PW91 run on OsSbSe in P2_1/c finished: computed energy gap = 1.20 eV
PBEsol+D3(BJ) run on InB4N3As2 in Cm (remark: doubtful: the gap is so narrow that the bands may be crossed or inverted) finished: computed energy gap = 0.14 eV
LAK run on Hf2SrBaO6 in Imm2, at a pressure of 10 GPa finished: computed energy gap = 4.85 eV
revPBE run on ordered Hf0.25Ti0.75Si in Pm, +3% uniaxial strain parallel to [010] finished: computed energy gap = 0.00 eV
PBE run on HfLi2O3 in C2/m, under biaxial strain of +2% in the (001) plane finished: computed energy gap = 4.02 eV
rev-vdW-DF2 run on VCrAs2Cl2 in P-6m2, -0.5% uniaxial strain parallel to [11-20] (remark: doubtful) finished: computed energy gap = 0.00 eV
GW (G0W0 from PBE) run on α-quartz SiO2 finished: computed energy gap = 8.83 eV [experiment: band gap 9.0 eV (quartz, approximate)]
RPBE run on Ti4LiKO8 in F-43m finished: computed energy gap = 0.00 eV
PBEsol run on RbCl in Pm-3m, +3.6% uniaxial strain along [110], other dimensions held finished: computed energy gap = 4.73 eV [experiment: unstrained RbCl (Fm-3m): band gap 8.5 eV]
LDA run on 1T-HfSe2 in P-3m1 finished: computed energy gap = 0.27 eV [experiment: band gap 1.13 eV (1T octahedral layered)]
PBE0@PBE run on LuLaMgO4 in I4mm finished: computed energy gap = 5.37 eV
PBE+D3(BJ) run on ordered Ge1.5Si1.5N4 in Pm, -0.5% uniaxial strain parallel to [100] finished: computed energy gap = 3.15 eV